First-principles data

BaSrCuAg (space group F4̄3m, cubic) by MS-PBEl -> volume 31.1 Å³/atom
Nb3Co2Al3 (space group P-62m) by DFT (LDA) (remark: doubtful: it includes the strain energy of another functional's geometry) -> energy of formation -0.28 eV/atom
NaGaPbO₄ (space group I4̄, tetragonal) by DFT-r2SCAN -> energy of formation -1.49 eV/atom
Cu4SiGeSe6 (space group Cm) by DFT-r2SCAN -> lowest optical phonon at the zone centre (negative if imaginary) 51.92 cm⁻¹
ordered CuIn₀.₅Ga₀.₅Te₂ (space group I4̄2m, tetragonal) by DFT (LDA) -> volume 28.0 Å³/atom
BeZnSTe (space group R3m, rhombohedral), +1.6% uniaxial strain along [0001] by mBEEF -> volume 21.4 Å³/atom
Cu3Au-type AuAg₃ by PET-MAD-S 1.6 (machine-learned potential) (remark: without LO-TO splitting) -> top optical phonon 152 cm-1
ordered Ba₀.₅Ca₀.₅Se₃ (space group Amm2, orthorhombic) by DFT-r2SCAN -> highest zone-centre vibration of the computed cell 279.2 cm⁻¹
La₂RuRhGe₂ (space group P4̄m2, tetragonal) by DFT-PBEsol -> phonon-limited resistivity at 300 K 57.5 μΩ cm
Ta2O5 (space group Cmmm), at 3 GPa by DD-r2SCANH -> calculated band gap 4.42 eV; vs observed: Ta2O5 (phase not stated) at ambient pressure: band gap = 4.1 eV (approximate value)
Ca₂MgNAs (space group P4/mmm, tetragonal) by SCAN+rVV10 -> volume 19.0 Å³/atom
Ba₃TaNbO₈ (space group R3m, rhombohedral) by DFT-r2SCAN -> volume 17.5 Å³/atom
Ca₃Ga₂O₆ (space group I4/mmm, tetragonal), at 9 GPa by DFT-r2SCAN (remark: doubtful: two programs disagree under PBEsol) -> birefringence (extraordinary less ordinary index) -0.030
HfZrN₂O (space group I4mm, tetragonal), at 9 GPa by DFT-r2SCAN (remark: without LO-TO splitting) -> top optical phonon 847 cm-1
RbRhS₂ (space group P3̄m1, trigonal) by DFT-r2SCAN -> mean electron mass 0.46 m_e
BeZn3Se4 (space group P-43m) by r2SCAN+D3(BJ) -> highest zone-centre vibration of the computed cell 459.0 cm⁻¹, energy of mixing from ZnSe and BeSe in the F-43m structure 16.38 meV/atom
Rb₂SrSnS₄ (space group I4̄2m, tetragonal), on the lattice of K2SrSnS4 by GW (G0W0@LDA) -> calculated smallest direct gap 3.810 eV
Pb4SSe2Te (space group R3m) by DFT-HSE06 -> lattice constant a 4.386 Å, lattice constant c 42.99 Å, density 7.972 g/cm³, mean distance to the nearest neighbour 3.073 Å, shortest distance from S to its first shell of neighbours 3.015 Å, longest distance from S to its first shell of neighbours 3.016 Å
tin sesquiselenide (space group P3̄m1, trigonal) by DFT-HSE06 -> calculated band gap 0.00 eV
Ca2Mg3Pd (space group R-3m) by SevenNet-l3i5 (machine-learned potential) -> volume 24.6 Å³/atom
AgPS₃ (space group Immm, orthorhombic) by DFT-r2SCAN -> mean electron mass 0.56 m_e
SiSeS (space group P2/m) by DFT (LDA) -> lowest optical phonon at the zone centre (negative if imaginary) 126.7 cm⁻¹
KBeN (space group Cmce, orthorhombic) by DFT-PBEsol (remark: without LO-TO splitting) -> top optical phonon 894 cm-1
Ge₆SiO₈ (space group F4̄3m, cubic) by DFT-PBEsol -> lowest optical phonon at the zone centre (negative if imaginary) -126.4 cm⁻¹
lutetium orthoaluminate (space group R3̄c, rhombohedral), on the lattice of LaAlO3 by DFT-r2SCAN -> calculated band gap 5.24 eV
Ag2Sb2Se3S3 (space group Cm) by BLYP (remark: doubtful: it includes the strain energy of another functional's geometry) -> energy of formation 0.03 eV/atom
Zr₂FeHg (space group P4/mmm, tetragonal) by MN12-SX -> calculated band gap 0.00 eV
CrPt₂Ni (space group P4/mmm, tetragonal) by DFT-r2SCAN -> lattice constant a 3.844 Å, lattice constant c 3.696 Å, density 15.23 g/cm³, mean distance to the nearest neighbour 2.666 Å, mean distance from Ni to its 12 nearest neighbours 2.684 Å
ZrNbCN (space group P2₁/m, monoclinic) by HISS -> volume 11.5 Å³/atom
HfVF₆ (space group Fm3̄m, cubic) by DFT (LDA) -> volume 15.7 Å³/atom; vs observed: volume = 16.25 Å³/atom (diffraction)
ordered Sc₀.₂Ga₀.₈N (space group I4̄m2, tetragonal) by MS-PBEl -> hole mass (harmonic mean over directions) 0.736 m_e
Ti6NbAlC4 (space group P-6m2) by PET-MAD-S 1.6 (machine-learned potential) -> shear modulus (Hill average) 50.71 GPa, Young's modulus (Hill average) 137.8 GPa, elastic constant C11 249.6 GPa, elastic constant C12 167.1 GPa, elastic constant C13 84.32 GPa, elastic constant C33 298.5 GPa